DFT results

Calculations on SiGeS4 [P21] with rVV10 yield a formation energy of -0.6 eV per atom. Calculations on KHfO₃ [C2/m] with r2SCAN+rVV10 (remark: doubtful: it includes the strain energy of another functional's geometry) yield a formation energy of -2.9 eV per atom. Calculations on ordered Cs₀.₅Rb₀.₅VN₂ [F4̄3m] with DFT (PBEsol) (remark: doubtful) yield a formation energy of -0.9 eV per atom. With SOGGA, we obtain for MnVSb₂O₈ [Cmmm] (remark: doubtful: it includes the strain energy of another functional's geometry) a formation energy of -1.7 eV per atom. Calculations on MgZnAl [P6̄2m] with hybrid DFT (HSE06) (remark: doubtful: it includes the strain energy of another functional's geometry) yield a formation energy of 0.0 eV per atom. Calculations on YCuSTe [R3̄m] with MACE-MPA-0 (machine-learned potential) yield a formation energy of -1.1 eV per atom. Calculations on Nb₂Ir₂In [P4/mbm] with r2SCAN+D3(BJ)-ATM yield a formation energy of -0.5 eV per atom. Calculations on ThOPo [P4/nmm] with rVV10 yield a formation energy of -2.6 eV per atom. With HSE06+D3(BJ), we obtain for a two-dimensional crystal of alpha-triniobium octabromide (1-layer-thick film) (remark: doubtful: it includes the strain energy of another functional's geometry) a formation energy of -1.1 eV per atom. Calculations on ordered Ba₀.₅Sr₀.₅BiCuS₃ [Amm2] with DFT (PBEsol) yield a formation energy of -1.0 eV per atom. In the lab, GeS2 (P21/c) shows a formation enthalpy of -125 kJ/mol (at 298 K, by fluorine bomb calorimetry). With optB88-vdW, we obtain for GeS₂ (germanium disulfide) [Fdd2] (remark: doubtful: it includes the strain energy of another functional's geometry) a formation energy of -0.4 eV per atom. Calculations on a sheet of Sn2InSbTe5 [Cmc21] (1 layer) with rVV10 yield a formation energy of -0.1 eV per atom. Calculations on a sheet of Ga2TeSe [C2/m] (1 layer) with rVV10 yield a formation energy of -0.4 eV per atom. Calculations on V₈N [P4₂/mnm] with DFT (PBEsol) yield a formation energy of -0.4 eV per atom. Calculations on ordered WSe₁.₂₅Te₀.₇₅ [Cm] with rev-vdW-DF2 yield a formation energy of -0.3 eV per atom. Calculations on PdPt₂NiGe₂ [P3m1] with MACE-MPA-0 (machine-learned potential) yield a formation energy of -0.4 eV per atom.